Calculations on ordered VSe₀.₅S₀.₅ (space group P6̄m2) with PET-OMat-S (machine-learned potential) yield a cell volume per atom of 14.5 Å^3/atom.

Experiment gives GaP (F-43m) a volume of 20.24 Å³/atom (diffraction). With RPBE, we obtain for GaP (space group Pa3̄) a cell volume per atom of 20.0 Å^3/atom.

With SevenNet-0 (machine-learned potential), we obtain for Ca3SbPO8 (space group R3m) a cell volume per atom of 13.6 Å^3/atom.

Calculations on Bi₂Sb₂Se₃Te₃ (space group Cm) ((001)-plane biaxial strain: +1.5%) with PET-MAD-S 1.6+D3(BJ) (machine-learned potential) yield a cell volume per atom of 31.4 Å^3/atom.

Calculations on PdAuSn₈ (space group C222) ((100)-plane biaxial strain: -3%) with PBE yield a cell volume per atom of 24.8 Å^3/atom.

Calculations on WVS₄ (space group P6̄m2) ((0001)-plane biaxial strain: -0.5%) with PBE+D3(BJ) yield a cell volume per atom of 16.8 Å^3/atom.

Experimentally, Cr3Pt (Pm-3n) has a volume of 13.08 Å³/atom (diffraction). With PBEsol, we obtain for A15 Cr3Pt (space group Pm-3n) (started as Pm-3n) a cell volume per atom of 12.3 Å^3/atom.

Experimentally, PbZrS3 (Pnma) has a volume of 23.63 Å³/atom (diffraction). Calculations on PbZrS₃ (space group R3m) with LDA yield a cell volume per atom of 22.6 Å^3/atom.